Formula  Space group  System  Theory  Volume [Å³ per atom]  experiment
ZrS$_{2}$ (zirconium sulfide)  #58  -  HSEsol  21.9  -
Ag16Cd8Ge7SeS32  P1  no spin  r²SCANh  23.2  -
Nb$_{2}$MoAu$_{2}$ intermetallic  #139  -  optB86b-vdW  17.1  -
GdAl3  Pm-3m  -  r²SCAN  19.3  -
Cs2B6H6  Fm-3m  -  r²SCAN  15.7  volume 15.62 Å³/atom (diffraction)
RbGa$_{2}$Ge (rubidium gallium germanide)  #139  -  r²SCAN+rVV10  32.4  -
Ta$_{2}$S (tantalum sulfide)  #129  -  r²SCAN+D4  17.1  Ta2S (Pbcm): volume 17.35 Å³/atom (diffraction)
GaCd$_{7}$Mg$_{23}$CuO$_{32}$  #8  -  r²SCANh  12.6  -
HfTaC$_{2}$ (hafnium tantalum carbide)  #123  -  r²SCAN  11.7  -
Y4MgI  P-6m2  -  r²SCAN  31.5  -
In$_{4}$SiTe$_{4}$  #205  -  r²SCAN+rVV10  32.0  -
Tm$_{6}$MgSb$_{2}$ (thulium magnesium antimonide)  #189  -  r²SCAN  27.4  -